Calculated properties

Formula & Symmetry & Case & Method & Remark & Result & observed \\
\hline
AuPd$_{3}$Sn (001) surface & C2/c & 4.6 Å thick film & PBEsol & - & γ$_{surf}$ 1.2 J m-2 & - \\
Mo2C & P-31m & Au substituting for Mo, 5.56% Au & r2SCAN+SOC & - & DOS within ~0.4 eV of E$_{F}$ 0.572 states/eV per atom & - \\
IrNi & I4$_{1}$/amd & - & PBEsol & - & bulk elastic modulus 316 GPa & - \\
AtO$_{6}$RhSr & P312 & H$_{i}^{0}$, periodic cell with 27 atoms & WC & - & calculated max. energy gap near E$_{F}$ 0.463 eV; calculated HOMO-LUMO gap 0.131 eV & - \\
Bi$_{3}$O$_{12}$SbW$_{2}$ & Cm & - & r²SCAN & doubtful & m$_{e}$* 1.89 m₀ & - \\
Lu$_{2}$O$_{7}$SeV$_{2}$ & P1 & pair in the close arrangement & PBEsol & - & calculated HOMO-LUMO gap 0.116 eV & - \\
Cl$_{3}$MoN & P$\bar{1}$ & - & r2SCAN+rVV10 & - & a 7.737 angstrom; unit cell dimension b 8.115 angstrom; unit-cell parameter c 9.104 angstrom; ρ 2.934 g/cm³; average nearest-neighbor distance ⟨d$_{NN}$⟩ 2.052 angstrom; mean layer spacing 6.706 angstrom & a = 9.14, b = 7.67, c = 8.15 Å (X-ray diffraction, on the paper's own axes), density = 2.93 g/cm³ (X-ray density) \\
C$_{2}$InZnZr$_{4}$ & P$\bar{6}$m2 & - & HSE06 & - & DOS within ~0.2 eV of E$_{F}$ 0.477 states/eV per atom & - \\
TaNi5 & C2/m & (100) surface, 3.8 Å film & optB88-vdW & - & calculated VBM–CBM gap 0.0 eV & - \\
S$_{4}$Sc$_{5}$Si & I4/m & - & AM05 & doubtful: it includes the strain energy of another functional's geometry & heat of formation -1.7 eV/atom & - \\
AlAs$_{4}$In$_{6}$P$_{3}$ & Cm & Sn$_{As}$ (site 4 of 4), on 1 of 12 sublattice sites & optB88-vdW & doubtful: it includes the strain energy of another functional's geometry & substitution energy E$_{sub}$ 0.3 eV & - \\
FePd$_{3}$ & I4/mmm & Mo$_{Fe}$, on 1 of 8 sublattice sites & PBEsol & - & substitution energy E$_{sub}$ 0.0 eV & - \\
Ca$_{2}$Ga$_{2}$Sr & I4/mmm & Ta$_{Sr}$, on 1 of 5 sublattice sites & PET-MAD-S 1.6 (machine-learned potential) & - & substitution energy E$_{sub}$ 4.5 eV & - \\
CuMgP (001) surface & P4/nmm & 18.3 Å thick film & mTASK & - & IP 2.2 eV & - \\
F$_{6}$RaSr$_{2}$ (100) surface & I4/mmm & 4.2 Å thick film & PBEsol & - & γ$_{surf}$ 0.4 J m-2 & - \\
Nb3Mo2Ru & Cmmm & (010) surface, 6.7 Å film & r²SCAN & - & DOS within ~0.2 eV of E$_{F}$ 0.947 states/eV per atom & - \\
GeO$_{4}$Si (001) surface & P$\bar{4}$2$_{1}$m & 16.8 Å thick film & PBE0@PBE & - & electron affinity (EA) 4.4 eV & - \\
IrCo2Ag & R-3m & Ni substituting for Co (next to 9 Co and 3 Ir), 6.25% Ni & PBEsol & - & a 2.654 angstrom; unit-cell parameter c 51.35 angstrom; average nearest-neighbor distance at the 12-coordinate dopant site 2.578 angstrom; per-atom volume change ΔV/V$_{0}$ 0.051 % & - \\
BaV3O8 & P21/m & Sr substituting for Ba, 1 in 4 & r²SCAN & - & net spin magnetisation per cell 4 μB; maximum site-projected spin moment 0.710 μB & - \\
C$_{2}$GaInV$_{4}$ (11$\bar{2}$0) surface & P$\bar{6}$m2 & 4.4 Å thick film & PET-OMat-S (machine-learned potential) & - & γ$_{surf}$ 2.3 J m-2 & - \\
Te$_{3}$V & P2$_{1}$/m & - & optPBE-vdW & - & heat of formation -0.2 eV/atom & - \\
AlAs$_{2}$In$_{2}$P & P$\bar{3}$m1 & - & PBEsol & - & DOS within ~0.4 eV of E$_{F}$ 0.443 states/eV per atom & - \\
AuBa$_{2}$InO$_{4}$ & P4/mmm & Hg$_{Au}$, on 1 of 4 sublattice sites & r²SCAN & - & net spin magnetisation per cell 1 μB; maximum site-projected spin moment 0.231 μB & - \\
Rh2PtAl & I-4m2 & Ge substituting for Al, 1 in 8 & r²SCAN & - & DOS within ~0.4 eV of E$_{F}$ 0.977 states/eV per atom & - \\